First-principles data

half-Heusler YPdBi
functional: HSE06
calculated bandgap: 0.34 eV
experimental value: band gap = 0.1 eV (4.6 K, scanning tunnelling spectroscopy)

WMoO6, 2D sheet, biaxial in-plane strain ε = +0.8%
functional: HSE06@PBE
calculated bandgap: 3.19 eV

Sr2HfSnO6 in P4/m
functional: HSE06@PBE
calculated bandgap: 4.96 eV

GaSc3O6 in R3, #146, under biaxial strain of -0.5% in the (0001) plane
functional: GW (G₀W₀@PBE)
calculated bandgap: 6.53 eV

Co6Ir in P-3m1, #164
functional: PBEsol
calculated bandgap: 0.00 eV

HfZrNbN3 in P-3m1, #164, P-3m1 ordering, 0% unlike pairs
functional: PBE
calculated bandgap: 0.00 eV

Sc2Ge2O5 in P-3m1, #164
functional: GW (G₀W₀@PBE)
calculated bandgap: 1.43 eV

MgZn3Se4 in Pm-3m, #221
functional: HSE03
calculated bandgap: 0.00 eV

BeHgZn2Te4 in C2, #5, under biaxial strain of +1.6% in the (001) plane
functional: PBE+D3(BJ)
remark: doubtful: the cell isn't fully relaxed
calculated bandgap: 0.90 eV

HfVO4 in Cmmm, #65, uniaxial [100] strain of +1.6%
functional: PBE
calculated bandgap: 0.00 eV

post-perovskite CaIrO3
functional: LAK
calculated bandgap: 0.00 eV
experimental value: band gap = 0.34 eV (post-perovskite, resistivity)

PtSn4 in Ccce, #68, uniaxial [001] strain of -3%
functional: PBE
calculated bandgap: 0.00 eV
experimental value: unstrained PtSn4 (orthorhombic PtSn4 type, Ccce): band gap = 0 eV (metallic, no gap)

InGaP2 in P3m1, #156
functional: PBE+D3(BJ)
calculated bandgap: 0.59 eV
experimental value: InGaP2 (alloy, F-43m): band gap = 1.9 eV (295 K)

Mo4SSe5Te2 in P3m1, #156, P3m1 ordering, 12% unlike pairs
functional: LDA
calculated bandgap: 0.24 eV

α-quartz SiO2 in P3121, #152, under an applied pressure of 20 GPa
functional: HSE06@PBE
calculated bandgap: 8.53 eV
experimental value: SiO2 (hexagonal, P3121) at ambient pressure: band gap = 8.9 eV (direct)

In2GaAlO6 in P-6m2, #187, under an applied pressure of 9 GPa
functional: MS2
calculated bandgap: 2.13 eV

La2NP in R-3m, #166, under biaxial strain of +0.5% in the (0001) plane
functional: PW91
calculated bandgap: 0.00 eV

SiGe in Imm2, #44
functional: PBE0
calculated bandgap: 1.75 eV
experimental value: Si0.5Ge0.5 (alloy, amorphous): optical gap = 1.45 eV (film, hydrogenated a-Si,Ge:H, about 50 at.% Ge, glow discharge, Tauc plot)

ScGa2BN4 in P3m1
functional: GW (G₀W₀@PBE)
calculated bandgap: 3.40 eV

WIr3O8 in C2/m, #12, under biaxial strain of +0.75% in the (100) plane
functional: PBE
calculated bandgap: 0.00 eV

Na2H3CO4F in P21/m, -1% biaxial strain in the (010) plane
functional: mBJ
calculated bandgap: 8.52 eV

Sn3MgO4 in Amm2, #38, under biaxial strain of +1.6% in the (001) plane
functional: optB88-vdW
calculated bandgap: 1.11 eV

Ni4MgGe in P-6m2, #187
functional: WC
calculated bandgap: 0.00 eV

In2Ga2SSe3, sheet, +1.2% biaxial strain in its plane
functional: PBE
calculated bandgap: 1.34 eV

Mg2SiGeO6 in R3, #146
functional: PBE0@PBE
calculated bandgap: 7.64 eV

Li6O2ClBr in P4/mmm, #123
functional: HSE06@PBE
calculated bandgap: 6.21 eV

Ga2AlAs3 in Imm2, +3% uniaxial strain along [010]
functional: PBE+D4
calculated bandgap: 0.77 eV

2H-WSe2 in P63/mmc
functional: GW (G₀W₀@PBE)
calculated bandgap: 1.16 eV
experimental value: band gap = 1.3 eV (2H, time-resolved ARPES)

CdAl2SnO6 in P-3m1, #164
functional: r2SCAN+D3(BJ)
calculated bandgap: 0.00 eV

FeCoNi2 in R-3m, #166, under biaxial strain of -0.5% in the (0001) plane
functional: AM05
calculated bandgap: 0.00 eV

Mo2SSe3 in P-3m1, #164
functional: GFN1-xTB (tight binding)
remark: doubtful: it relaxed to a cell whose proportions differ from the given one's by over 8%
calculated bandgap: 0.83 eV

Ta3As5 in P4/mmm, #123
functional: r2SCAN
calculated bandgap: 0.00 eV